Calculated properties

compound & symmetry & case & functional & remark & result & experimental value \\
\hline
Pt2Al3 & P-3m1 & neutral Al vacancy (11-fold site), under -0.8% of biaxial strain in the (0001) plane, 45-atom cell & DFT-r2SCAN & - & density of states within about 0.4 eV of the Fermi level 0.214 states/eV per atom & - \\
orthorhombic MgO$_2$Zn & Amm2, #38 & aluminum at the zinc position, 25% Al-doped, under -0.5% (10$\bar{1}$0) epitaxial strain & DFT-r2SCAN & - & theoretical widest gap near the Fermi level 1.899 eV; theoretical gap between filled and empty levels 0.000 eV & MgO2Zn (alloy, P63mc): band gap = 4.5 eV (film) \\
hexagonal titanium monoselenide & P6$_3$/mmc, #194 & - & DFT-PBEsol & - & formation energy -1.2 eV per atom & TiSe (phase not stated): formation enthalpy = -222 kJ/mol (298.15 K, provisional value, uncertainty 42 kJ/mol, phase homogeneity range uncertain, calorimetry) \\
Si3Ge3N8 & Pm & neutral Si vacancy (site 2 of 3), 28-atom cell & PBEsol+D3(BJ) & - & net spin moment of the cell 3.998 μB; largest spin moment on one atom 0.339 μB & - \\
(10$\bar{1}$0) 4H-silicon carbide surface & - & H-terminated 10.7 Å slab & DFT-r2SCAN & doubtful: it includes the strain energy of another functional's geometry & surface energy relative to the bulk and H2 molecules -0.018 J/m² & - \\
(11$\bar{2}$0) hexagonal Fe$_3$Ge$_2$ surface & P$\bar{6}$m2, #187 & 3.9 Å slab & DFT-PBEsol & - & mean distance to the nearest neighbour 2.380 Å; distance between the film's outermost nuclei 2.474 Å; shortest distance between two atoms 2.345 Å & - \\
rutile-type silica & - & - & BKS (force field) & - & volume 8 Å³ per atom & volume = 7.79 Å³/atom (diffraction) \\
(11$\bar{2}$0) rhombohedral MgS$_2$ surface & R$\bar{3}$m, #166 & 10.0 Å slab & DFT-PBE & - & electron affinity 4.0 eV & - \\